Simulation summary

A (110)-oriented surface of orthorhombic NiPd<sub>2</sub>Co [No. 25] (8.5 Å slab) was studied in MACE-MPA-0 (machine-learned potential), where its surface formation energy equals 1.5 J/m².
Within PBE+D3, a neutral Li interstitial in GaSe [P-6m2] (under -0.75% of biaxial strain in the (0001) plane, 32-atom cell, Se-rich) (remark: doubtful: it includes the strain energy of another functional's geometry) is found to have a defect formation energy of -0.3 eV.
A (010)-oriented surface of orthorhombic TaLaO<sub>4</sub> (15.0 Å slab) was studied in PET-OMAD-S (machine-learned potential), where its surface formation energy equals 0.5 J/m².
A nanosheet of rhombohedral Tl<sub>2</sub>PbGeTe<sub>2</sub> [No. 160] (2-layer slab) was studied in PBE+D3(BJ), where its density of states within about 0.2 eV of the Fermi energy equals 0.129 states/eV per atom.
Within DFT-PBE, a (101)-oriented surface of tetragonal Mn<sub>2</sub>LaGe<sub>2</sub> [No. 139] (3.8 Å slab) is found to have a density of states within about 0.2 eV of the Fermi energy of 0.853 states/eV per atom, a degree of spin polarisation around E<sub>F</sub> of -11.71 % and a max. atomic spin moment m<sub>s</sub> of 3.401 μB.
monoclinic ordered Hf<sub>0.25</sub>Zr<sub>0.5</sub>Ti<sub>0.25</sub>N [No. 10] was studied in PET-OMAD-S (machine-learned potential), where its bulk modulus B equals 247 GPa.
The (001) surface of BaLa2HfO6 [P21/c] (17.4 Å film) was studied in WC, where its ionization energy equals 3.8 eV.
trigonal AlGaInP<sub>3</sub> [No. 156] was studied in DFT-PBEsol, where its a equals 3.942 Å and its cell parameter along the c axis equals 19.54 Å.
Neutral interstitial neon in trigonal Cd<sub>3</sub>S<sub>2</sub>Se [No. 156] (54-atom supercell, elemental reference states) was studied in PET-OMat-S (machine-learned potential), where its defect formation energy equals 1.2 eV.
Neutral Al on the P site (AlP) (next to 1 Ga and 3 In) in monoclinic indium gallium aluminum phosphide In4GaAlP6 [No. 6] (24-atom supercell) was studied in DFT-PBEsol, where its calculated HOMO-LUMO gap equals 0.000 eV.
Within DFT-PBE, a (010)-oriented surface of monoclinic MnSbS<sub>2</sub>Br [No. 12] (5.7 Å slab) is found to have a max. atomic spin moment m<sub>s</sub> of 4.628 μB.
Within DFT-PBEsol, a (100)-oriented surface of orthorhombic PtIrGe<sub>2</sub> [No. 31] (9.1 Å slab) is found to have a work function of 4.9 eV.
Within PBEsol+D3(BJ), a sheet of InTe [R3m] (2 layers) is found to have a calculated direct band gap of 0.986 eV. Experimentally, InTe (P63/mmc) has a band gap of 2.1 eV (film, 1 layer, scanning tunnelling spectroscopy).
Within HSE06@PBE, a neutral oxygen interstitial in tetragonal ordered Hf<sub>0.5</sub>Zr<sub>0.5</sub>SiO<sub>4</sub> [No. 119] (periodic cell with 36 atoms) is found to have a calculated widest DOS gap near the Fermi level E<sub>F</sub> of 6.184 eV and a calculated HOMO-LUMO gap of 6.184 eV.
Within rev-vdW-DF2, a nanosheet of tetragonal SnPbO<sub>2</sub> [No. 99] (2-layer slab) (remark: doubtful) is found to have an ionization energy of 3.3 eV.
orthorhombic Ge<sub>2</sub>Si [No. 74] was studied in DFT-PBEsol, where its a equals 3.954 Å, its lattice parameter b equals 3.960 Å and its cell parameter along the c axis equals 16.80 Å.